Computed values

We ran HSE06+D3(BJ) on As substituting for S (site 6 of 7) in Sn5S7Se3 (P3m1) (4.76% As) (remark: doubtful: differences from other cells or methods may come from unequal k-meshes, smearings or other settings) and found that its calculated widest gap near the Fermi level is 0.350 eV, its calculated gap between filled and empty levels is 0.350 eV, its net spin moment of the cell is 1 μB and its largest spin moment on one atom is 0.251 μB. Experiment gives undoped SnS1.4Se0.6 (alloy, P-3m1) a band gap of 1.65 eV (300 K, optical absorption).
When a (10-10)-oriented surface of tantalum niobium carbide Ta2NbC3 (P-3m1, trigonal) (5.4 Å film) is calculated with DFT (PBEsol), the surface energy is 3.7 J/m2.
We ran LAK on a neutral zirconium vacancy (VZr) in ordered Hf0.75Zr0.25N (P4/mmm, tetragonal) (32-atom cell, from the pure elements) (remark: doubtful: it includes the strain energy of another functional's geometry) and found that its defect formation energy is 1.1 eV.
We ran DFT (PBEsol) on a 2D form of Pb1 Sb2 Te4 and found that its mean electron mass is 0.09 m_e.
When the gallium aluminum oxide GaAlO3 (R-3, rhombohedral) is calculated with DFT (PBE), the calculated smallest direct gap is 3.926 eV. When GaAlO3 (alloy, R-3c) is measured, the band gap is 6.45 eV (film, XPS energy-loss onset).
When a β-manganese(IV) oxide(100) slab (P42/mnm, tetragonal) (11.1 Å film) is calculated with PW91 (remark: not the ground state), the surface energy is 1.0 J/m2.
We ran DFT (PBE) on a 3C-carborundum(110) slab (F-43m, cubic) (7.8 Å film, hydrogen-capped) and found that its ionization energy is 5.1 eV.
When the tantalum niobium phosphide TaNb6P7 (P-6m2, hexagonal) is calculated with DFT (PBE), the lattice constant a is 3.323 Å and the lattice constant c is 23.41 Å.
When a 2D form of boron nitride (BN) (P-6m2, hexagonal) (4 layers) is calculated with PBE0, the calculated smallest direct gap is 6.562 eV. In experiments on BN (hexagonal (layered), P63/mmc), the smallest direct gap is 6.42 eV (film, 300 K, photocurrent excitation spectroscopy).
When the (100) surface of α-ZrSi (Pnma) (13.9 Å film) is calculated with DFT (PBE), the work function is 2.6 eV.
When a (11-20)-oriented surface of Ir-Au-In compound IrAuIn4 (R-3m, rhombohedral) (6.9 Å film) is calculated with PET-MAD-S 1.6 (machine-learned potential), the surface energy is 0.9 J/m2.
When Nb substituting for Ti in TiO2 (Pnma) (1 in 8) is calculated with WC (remark: doubtful), the net spin moment of the cell is 0.101 μB and the largest spin moment on one atom is 0.019 μB.
When the barium cobalt iron arsenide BaCoFeAs2 (I-4m2, tetragonal) is calculated with CHGNet 0.3.0 (machine-learned potential), the volume is 20 Å³/atom.
We ran DFT (PBEsol) on a Co1 Ge1 Pd1 Si1(001) slab (P21, monoclinic) (4.7 Å film) and found that its mean distance to the nearest neighbour is 2.293 Å, its distance between the film's outermost nuclei is 3.537 Å and its shortest distance between two atoms is 2.237 Å.
We ran DFT (PBE) on the (010) surface of RuAs4 (P21/c) (10.2 Å film) and found that its electron affinity is 4.7 eV.
When Ge1 Si1 Ti1 (F222, orthorhombic) is calculated with PET-OMat-S (machine-learned potential), the volume is 15 Å³/atom.